Calculated properties

At the r²SCAN level, Th2Cu2Tl (space group Cmmm) shows a theoretical band gap of 0.0 eV.

According to HSE, chalcopyrite AgGaSe₂ (space group I-42d) has a theoretical band gap of 1.4 eV. When AgGaSe2 (I-42d) is measured, the band gap is 1.83 eV (polycrystal, 10 K, photoluminescence).

According to HSE, trigonal CdSnTeO₆ (space group P312) has a theoretical band gap of 3.3 eV.

At the r2SCANh level, tetragonal Sc₁₀Se₁₉ (space group P4₂/n) shows a theoretical band gap of 0.5 eV.

At the r2SCAN+rVV10 level, orthorhombic LaPdO₃ (space group Pnma) shows a theoretical band gap of 0.0 eV.

According to HSE, triclinic AuSb₇Te₁₆F₄₈ (space group P1) has a theoretical band gap of 0.6 eV.

According to HSE, Hf3Ir4Al8 (space group Fm-3m) has a theoretical band gap of 0.0 eV.

At the an optimally tuned hybrid with spin-orbit coupling level, scheelite-type YVO₄ (space group I4₁/a) shows a theoretical band gap of 4.8 eV. Measurements on YVO4 (zircon, I41/amd) find a band gap of 3.8 eV (single crystal, optical absorption and reflectance).